compound, space group, case, experimental value, functional, remark, total magnetic moment per atom [μ_B/atom]
tetragonal Cs₂V₄O₉, No. 84, -, -, PBE+U, -, 0.3
tetragonal ZrVCN, No. 123, in the unit cell of ZrNbCN, -, r2SCAN, doubtful, 0.3
hexagonal Ru₂Co₃Cu₅, No. 187, "(101̄0) in-plane biaxial strain of +2%, no out-of-plane cell relaxation", -, PBE, -, 0.4
monoclinic NaFeO₂ (sodium ferrite), No. 12, -, "NaFeO2 (R-3m): saturation moment per atom = 1.25 μB (in a saturating field, pulsed-field magnetization to 25 T)", HSE06, -, 0.0
FeNi2Pt, Pmmm, -, -, r2SCAN+rVV10, -, 1.2
monoclinic VSn₃S₆Se₂, No. 10, ε_biax = -1.6% in the (001) plane, -, PBE+D3(BJ), -, 0.1
CoAg, P-3m1, -, -, revPBE, -, 0.8
CdCuV2O7, C2, -, -, LDA, -, 0.1
rhombohedral La₂TiBiO₆, No. 146, -, -, PBEsol, -, 0.1
Fe2OSe, R-3m, -, -, PBEsol, not the ground state, 1.5
Pd2CoNi, P-6m2, -, -, SCAN, -, 0.9
monoclinic Mn₂Fe₂Co, No. 8, ε_biax = +2.4% in the (001) plane, -, PBEsol, doubtful, 0.3